Calculated properties

r2SCAN+rVV10 run on NbS2Te2Zr, ultrathin sheet finished: E_vac − EF = 4.90 eV
r2SCAN run on monoclinic BaCoF7Fe [C2, no. 5] finished: highest spin magnetic moment among all atomic sites = 4.250 μ_B
PBE run on Pb2ZrTiO6 [Amm2] (remark: doubtful) finished: electron band mass = 0.93 m_0
SevenNet-0 (machine-learned potential) run on tetragonal C2HfO8Zr [I-4m2, no. 119], at 6 GPa finished: average volume per atom = 9.4 Å³/atom
PBE+D3(BJ) run on cinnabar-type mercury(II) selenide, +0.75% biaxial strain in the (0001) plane finished: average volume per atom = 26.1 Å³/atom [experiment: unstrained HgSe (F-43m): volume 27.98 Å³/atom (diffraction)]
PBEsol run on rhombohedral C2MgMnO6 [R-3, no. 148] finished: density = 3.417 g/cm^3, average nearest-neighbour interatomic distance = 1.459 angstrom, unit-cell edge length a = 4.701 angstrom, c = 15.18 angstrom, Mg-site bond length averaged over the 6 nearest neighbours = 2.096 angstrom
PBE run on V2O2ClBr, sheet, +2.4% biaxial strain in its plane finished: DOS at the Fermi level = 0.805 states/eV per atom, spin polarisation in the vicinity of the Fermi level = 100 %, highest spin magnetic moment among all atomic sites = 1.857 μ_B, strain energy = 6.488 meV/atom, mean normal membrane stress (tension positive) = 2.251 N/m
MACE-MPA-0+D3(BJ) (machine-learned potential) run on chalcopyrite copper indium selenide [I-42d, no. 122], -1% uniaxial strain along [001] finished: average volume per atom = 24.4 Å³/atom [experiment: unstrained CuInSe2 (I-42d): volume 24.30 Å³/atom (293 K, diffraction)]
PBE run on rhombohedral Ni4Pt [R-3m, no. 166] finished: net magnetization = 0.60 μB/atom
PBE run on vacancy-ordered double perovskite dicesium tin hexaiodide finished: average volume per atom = 44.8 Å³/atom [experiment: volume 43.67 Å³/atom (293 K, diffraction)]
r2SCAN run on hexagonal IrMn6Pd [P-6m2, no. 187], +0.8% uniaxial strain along [0001] finished: average DOS within approximately ±0.2 eV of the Fermi level = 0.767 states/eV per atom
PBEsol run on tetragonal Pd5SeTl [P4/mmm, no. 123], on the lattice of Pd5CaSe (remark: without LO-TO splitting) finished: maximum zone-center phonon frequency (no LO-TO splitting) = 204 cm⁻¹
PBEsol run on orthorhombic Mg3SeTe2 [C222, no. 21] finished: electron band mass = 0.15 m_0
PBEsol run on Ba2OsH6 [Fm-3m] finished: calculated direct band gap = 2.162 eV
MACE-MPA-0 (machine-learned potential) run on trigonal Co2RuSi6 [P-3m1, no. 164], -1.5% uniaxial strain along [0001] finished: strain energy = 1.330 meV/atom, σ (uniaxial, tension positive) = -2.138 GPa
SCAN run on GaB5N6 [P-62m], -2.4% biaxial strain in the (11-20) plane, other dimensions held finished: calculated band gap = 4.36 eV
PBEsol run on Mg4NSbI2 [I-4m2] finished: formation energy from the elements = -0.51 eV atom⁻¹
bond-order (force field) run on monoclinic Cd3SeTe2 [C2, no. 5] (remark: doubtful: it relaxed to a cell whose proportions differ from the given one's by over 8%) finished: average volume per atom = 28.3 Å³/atom
HSE06@PBE run on NaGe2N3 [Cmc21], -0.75% uniaxial strain along [010] finished: calculated band gap = 3.64 eV
LDA run on monoclinic AlAs2In2P [Cm, no. 8], +0.8% uniaxial strain along [010] finished: maximum first-shell bond length around aluminum = 2.464 angstrom, average strain perpendicular to the loading direction = -0.226 %
PBEsol run on orthorhombic Al2NiRu [Cmmm, no. 65] finished: average DOS within approximately ±0.4 eV of the Fermi level = 0.277 states/eV per atom
GFN1-xTB (tight binding) run on tetragonal ordered Hf0.25Zr0.75S2 [P-42m, no. 111] finished: average volume per atom = 21.0 Å³/atom
PBEsol run on monoclinic F5Li2Mn [C2/c, no. 15] (remark: not the ground state) finished: average volume per atom = 10.6 Å³/atom [experiment: volume 10.62 Å³/atom (diffraction)]
SevenNet-l3i5 (machine-learned potential) run on orthorhombic HfN4VZr2 [Pmm2, no. 25] finished: lowest q = 0 optical phonon frequency ν_opt (minus sign if imaginary) = 104.2 cm⁻¹
PBEsol+D3(BJ) run on tetragonal ordered In0.5Al0.5P [P-4m2, no. 115] finished: average volume per atom = 22.5 Å³/atom
PBEsol run on trigonal C3Si2Ti [P3m1, no. 156], at 15 GPa finished: average volume per atom = 9.9 Å³/atom
PET-OMat-S (machine-learned potential) run on Rh3PtNi2Al6 [P4mm], -0.75% biaxial strain in the (001) plane finished: strain energy = 0.705 meV/atom, half-trace of the in-plane stress tensor (compression negative) = -1.171 GPa
PBE+D3(BJ) run on monoclinic Cd3Hg2S2Te3 [Cm, no. 8], +3% biaxial strain in the (001) plane finished: strain energy = 6.408 meV/atom, half-trace of the in-plane stress tensor (compression negative) = 1.072 GPa
r2SCAN+rVV10 run on Y2HfGeO7 [Cm], at 10 GPa finished: average volume per atom = 11.4 Å³/atom
PET-OMat-S (machine-learned potential) run on cubic AlMoNbTi [F-43m, no. 216] finished: lowest q = 0 optical phonon frequency ν_opt (minus sign if imaginary) = 160.8 cm⁻¹
PBEsol run on orthorhombic PtSi4Ti3 [Amm2, no. 38], on the lattice of PtNi3Si4 finished: calculated band gap = 0.00 eV
HSE06@PBE run on Hf2S3Se3Sn, ultrathin sheet, +1.5% biaxial strain in its plane finished: calculated direct band gap = 1.645 eV